r2SCAN+rVV10 predicts that TiTeSe (P-3m1) has a volume of 25.0 A^3/atom.

optB86b-vdW gives verbeekite (PdSe$_{2}$) a mass density of 7.23 g/cc, an E$_{hull}$ (compound itself excluded from the hull) of 9 meV/atom and a DOS at the Fermi level of 0.22 per eV per atom. In the lab, PdSe2 (distorted pyrite-type orthorhombic, Pbca) shows a density of 6.77 g/cm³.

r²SCAN predicts that Li$_{2}$SiTe$_{4}$Zn (I$\bar{4}$2m, tetragonal) has a net magnetization of 0.00 μB per atom.

HSE06 predicts that CaRe2O8 (P4/nnc) has a calculated minimum direct band gap of 5.61 eV.

HSE06 gives Cl$_{3}$GeRb (P$\bar{3}$m1, trigonal) a calculated E$_{g}$ of 4.85 eV. When Cl3GeRb (P21/m) is measured, the optical gap is 3.9 eV (powder, UV-visible absorption edge).

r²SCAN predicts that HLi (P6$_{3}$/mmc, hexagonal) has a net magnetization of 0.00 μB per atom.

r2SCAN+rVV10 gives Ca4BiBr5 (Cmmm) a formation energy from the elements of -1.96 eV per atom.

r²SCAN gives PtTeSe (P3m1) an electron-phonon resistivity at 300 K of 49.0 uOhm cm.

r2SCAN+rVV10 gives Al$_{3}$LaPd$_{2}$ (P6/mmm, hexagonal) a net magnetization of 0.00 μB per atom.

r²SCAN predicts that AlF$_{6}$Na$_{3}$ (P2$_{1}$/c, monoclinic) has a mass density of 3.02 g/cc, an E$_{hull}$ (compound itself excluded from the hull) of -34 meV/atom and a crystal binding energy relative to isolated atoms of 4.61 eV per atom. Experiment gives it a density of 2.97 g/cm³ (α, cryolite).

r2SCAN, for the best-conducting or the mean polarisation predicts that Mg$_{7}$Mo$_{5}$Rh$_{8}$ (P4/mmm, tetragonal) (remark: above a zero of ε1 at 9.11 eV that is too damped to count) has a lowest plasmon energy for the most conductive or the average polarisation of 15.45 eV.

r2SCAN+rVV10 gives CdMgRb$_{2}$Sb$_{2}$ (P$\bar{6}$m2, hexagonal) a mass density of 4.17 g/cc, an E$_{hull}$ (compound itself excluded from the hull) of 70 meV/atom and a crystal binding energy relative to isolated atoms of 2.28 eV per atom.